Experimentally, NaSbTe2 (alloy, Fm-3m) has a band gap of 0.47 eV. When rhombohedral NaSbTe2 [R-3m, No. 166] is calculated with r2SCAN+SOC, the r2SCAN band gap with spin-orbit coupling is 0.82 eV.

When tetragonal ZnCa2Ge2O7 [P-421m, No. 113] is calculated with r2SCAN+SOC, the r2SCAN band gap with spin-orbit coupling is 3.68 eV.

We ran r2SCAN+SOC on Cs4CdZnSn2 [C2/m] and found that its r2SCAN band gap with spin-orbit coupling is 0.65 eV.

When monoclinic TiZrS6 [Pm, No. 6] is calculated with r2SCAN+SOC, the r2SCAN band gap with spin-orbit coupling is 0.87 eV.

When rhombohedral ScBi3S6 [R-3, No. 148] is calculated with r2SCAN+SOC, the r2SCAN band gap with spin-orbit coupling is 1.44 eV.

We ran r2SCAN+SOC on C20H36N4O10 [P-1] and found that its r2SCAN band gap with spin-orbit coupling is 5.09 eV.

When orthorhombic AlCa11Sb9 [Iba2, No. 45] is calculated with r2SCAN+SOC, the r2SCAN band gap with spin-orbit coupling is 1.13 eV.

When trigonal Pb2CaRa3O6 [P-3m1, No. 164] is calculated with r2SCAN+SOC, the r2SCAN band gap with spin-orbit coupling is 2.59 eV.

When monoclinic Ga2Mg3Cl8 [C2/m, No. 12] is calculated with r2SCAN+SOC, the r2SCAN band gap with spin-orbit coupling is 4.32 eV.

As measured, CaLa2S4 (Th3P4 type, I-43d) has a band gap of 2.7 eV (powder). When tetragonal CaLa2S4 (calcium lanthanum sulfide) [I-42d, No. 122] is calculated with r2SCAN+SOC, the r2SCAN band gap with spin-orbit coupling is 2.53 eV.

When monoclinic In2CaI2Br2 [C2/m, No. 12] is calculated with r2SCAN+SOC, the r2SCAN band gap with spin-orbit coupling is 2.84 eV.

We ran r2SCAN+SOC on magnesium aluminate spinel and found that its r2SCAN band gap with spin-orbit coupling is 6.19 eV.

When orthorhombic BeRb2SiO4 [Fddd, No. 70] is calculated with r2SCAN+SOC, the r2SCAN band gap with spin-orbit coupling is 5.14 eV.

We ran r2SCAN+SOC on triclinic C4H10N8O6 [P-1, No. 2] and found that its r2SCAN band gap with spin-orbit coupling is 2.10 eV.

We ran r2SCAN+SOC on rhombohedral IrTe2Cl [R3m, No. 160] and found that its r2SCAN band gap with spin-orbit coupling is 0.24 eV.

We ran r2SCAN+SOC on triclinic (C10H6)(C8H4N2) [P-1, No. 2] and found that its r2SCAN band gap with spin-orbit coupling is 2.72 eV.

When C11H9FN2O2 [P-1] is calculated with r2SCAN+SOC, the r2SCAN band gap with spin-orbit coupling is 3.41 eV.

We ran r2SCAN+SOC on triclinic C7H16F3NO3S [P-1, No. 2] and found that its r2SCAN band gap with spin-orbit coupling is 6.74 eV.

When CsCeAuTe3 [Cmcm] is calculated with r2SCAN+SOC, the r2SCAN band gap with spin-orbit coupling is 0.34 eV.

When monoclinic SnAgLaSe3 [P21/m, No. 11] is calculated with r2SCAN+SOC, the r2SCAN band gap with spin-orbit coupling is 1.38 eV.

When Y2ScInS6 [R3] is calculated with r2SCAN+SOC, the r2SCAN band gap with spin-orbit coupling is 2.04 eV.

When monoclinic Pb3Na2Te4 [C2/m, No. 12] is calculated with r2SCAN+SOC, the r2SCAN band gap with spin-orbit coupling is 0.95 eV.

We ran r2SCAN+SOC on triclinic C10H15N3OS [P-1, No. 2] and found that its r2SCAN band gap with spin-orbit coupling is 3.32 eV.

We ran r2SCAN+SOC on Rb6AgCl5 [C2/m] and found that its r2SCAN band gap with spin-orbit coupling is 3.06 eV.

We ran r2SCAN+SOC on Na2SrPbCl6 [R3] and found that its r2SCAN band gap with spin-orbit coupling is 4.04 eV.

We ran r2SCAN+SOC on gamma-CaP2O6 [Cc] and found that its r2SCAN band gap with spin-orbit coupling is 6.49 eV.

When monoclinic W2TlNaO8 [P2/c, No. 13] is calculated with r2SCAN+SOC, the r2SCAN band gap with spin-orbit coupling is 2.91 eV.

We ran r2SCAN+SOC on Ta2RuPtSn2 [I-42d] and found that its r2SCAN band gap with spin-orbit coupling is 0.99 eV.

When triclinic C18H24O2 [P-1, No. 2] is calculated with r2SCAN+SOC, the r2SCAN band gap with spin-orbit coupling is 2.96 eV.

When Sn2PoSe6 [C2/m] is calculated with r2SCAN+SOC, the r2SCAN band gap with spin-orbit coupling is 0.64 eV.

We ran r2SCAN+SOC on trigonal SnInYCl6 [P312, No. 149] and found that its r2SCAN band gap with spin-orbit coupling is 3.39 eV.

We ran r2SCAN+SOC on monoclinic PbLiNaO3 [C2/m, No. 12] and found that its r2SCAN band gap with spin-orbit coupling is 1.97 eV.